Computed values

Compound	Symmetry	Case	Theory	Remark	Result	expt.
monoclinic CaN2Cl2	C2/m	+1.6% biaxial strain in the (001) plane	GW (G₀W₀@PBEsol)	-	computed bandgap 9.40 eV	-
trigonal MgMn2P2	P-3m1	-	HSEsol	doubtful; without LO-TO splitting	highest Γ-point phonon frequency 285 cm^-1	-
rhombohedral Ag3NO3S	R3c	-	r2SCAN meta-GGA	-	volume per atom 14.2 Å³ per atom	Ag3NO3S (P213): volume = 15.58 Å³/atom (diffraction)
triclinic In2AlGaS4	P1	-	DFT (PBEsol)	doubtful	average electronic part of the relative permittivity 9.798; static refractive index n(0) averaged over directions 3.130	-
cubic LiTiPdAl	F-43m	-	DFT (PBEsol)	doubtful	average electronic part of the relative permittivity 23.95; orientation-averaged phonon thermal conductivity at 300 K 15.49 W/m·K; Tr(κ_L)/3 at 300 K with zero isotopic mass variance 16.54 W/m·K; static refractive index n(0) averaged over directions 4.894	-
orthorhombic NiGe	Pnma	-1% uniaxial strain along [001]	r2SCAN meta-GGA	without LO-TO splitting	highest Γ-point phonon frequency 280 cm^-1	-
orthorhombic Mn3HgS3Te	Pmm2	on the lattice of Mg3HgS3Te	PBEsol+DMFT	-	largest persistent d-electron local moment in the paramagnet 4.809 μ_B; maximum equal-time d-shell moment 4.828 μ_B	-
orthorhombic Ir2PtZn4	Cmmm	-	SevenNet-l3i5 (machine-learned potential)	-	incompressibility 156 GPa	-